{"formula": "antiperovskite Y3AlC", "xc": "HSE12", "theoretical band gap [eV]": 0.00}
{"formula": "AgLaF4", "sg": "No. 123", "xc": "DFT-HSE06", "theoretical band gap [eV]": 4.80}
{"formula": "CuAu2BiIn", "sg": "No. 156", "xc": "DFT-r2SCAN", "energy of formation [eV per atom]": 0.01}
{"formula": "TlInSeCl6", "sg": "No. 82", "xc": "DD-RSH-CAM", "theoretical smallest direct gap [eV]": 3.807}
{"formula": "Sn2Te", "sg": "P63/mmc", "case": "on the lattice of Pt2Te", "xc": "DFT-r2SCAN", "density of states within about 0.2 eV of the Fermi level [states/eV per atom]": 0.449, "Drude plasma energy (mean over directions) [eV]": 9.304, "Drude plasma energy (in the basal plane) [eV]": 8.583, "Drude plasma energy (along c) [eV]": 10.60, "resistivity times mean free path, ρλ (mean over directions) [10⁻¹⁶ Ω m²]": 7.593, "resistivity times mean free path, ρλ (in the basal plane) [10⁻¹⁶ Ω m²]": 8.517}
{"formula": "V2InN", "sg": "P63/mmc", "case": "on the lattice of Ti2InN", "xc": "DFT-r2SCAN", "mean distance to the nearest neighbour [Å]": 2.294, "mean distance from the V site to its 3 nearest neighbours [Å]": 2.036}
{"formula": "BiInSe3", "sg": "No. 11", "xc": "DFT-PBEsol", "mean electron mass [electron masses]": 0.12}
{"formula": "ZnH4O2BrCl", "sg": "No. 8", "xc": "DFT-PBEsol", "volume [Å³ per atom]": 13.0}
{"formula": "ordered Ta0.5Nb0.5MoP2", "sg": "No. 25", "xc": "DFT-HSE06", "lowest optical phonon at the zone centre (negative if imaginary) [cm⁻¹]": 121.2}
{"formula": "Ba2RuInO6", "sg": "No. 225", "case": "(111)-plane biaxial strain: +0.5%", "xc": "AM05", "remark": "not the ground state", "net moment [μB per atom]": 0.30}
{"formula": "Pb3Ge7", "sg": "No. 160", "xc": "PET-OMAD-S (machine-learned potential)", "volume [Å³ per atom]": 27.1}
{"formula": "Sr2Ag2Al", "sg": "No. 71", "xc": "optB86b-vdW", "remark": "doubtful: it includes the strain energy of another functional's geometry", "energy of formation [eV per atom]": -0.31}
{"formula": "Al2O3", "sg": "No. 160", "case": "(10-10)-plane biaxial strain: -1.2%", "xc": "PET-MAD-S 1.6+D3(BJ) (machine-learned potential)", "volume [Å³ per atom]": 8.9, "measured": "unstrained Al2O3 (R-3c): volume 8.49 Å³/atom (diffraction)"}
{"formula": "FrKBr2", "sg": "No. 166", "xc": "PET-MAD-S 1.6 (machine-learned potential)", "bulk modulus [GPa]": 12}
{"formula": "Pb2SnMgSe4", "sg": "Pm", "xc": "WC", "mean electron mass [electron masses]": 0.44}
{"formula": "Lu2TeSeH2", "sg": "No. 187", "case": "1/1 superlattice", "xc": "DFT-PBEsol", "bulk modulus [GPa]": 87}
{"formula": "TiSiC2", "sg": "No. 115", "case": "at 10 GPa", "xc": "DFT-PBEsol", "volume [Å³ per atom]": 11.1}
{"formula": "3R-MoSe2", "case": "[0001] axis strained uniaxially by -2.4%", "xc": "PET-MAD-S 1.6+D3(BJ) (machine-learned potential)", "volume [Å³ per atom]": 20.1}
{"formula": "ZrPt2S3Se3", "sg": "No. 156", "xc": "M06-SX", "theoretical band gap [eV]": 0.87}
{"formula": "ordered LaBr2I0.5Cl0.5", "sg": "No. 38", "case": "at 4 GPa", "xc": "DD-RSH-CAM+SOC", "theoretical smallest direct gap [eV]": 3.802}
{"formula": "HfIr2Ga", "sg": "I4/mmm", "xc": "r2SCAN+SOC", "volume [Å³ per atom]": 15.6}
{"formula": "MgYAu2", "sg": "No. 225", "xc": "PET-OMAD-S (machine-learned potential)", "volume [Å³ per atom]": 19.9}
{"formula": "TiRuIrAl", "sg": "No. 216", "xc": "PBEsol+DMFT", "theoretical band gap [eV]": 0.25}
{"formula": "VAu", "sg": "No. 129", "xc": "HISS", "net moment [μB per atom]": 0.85}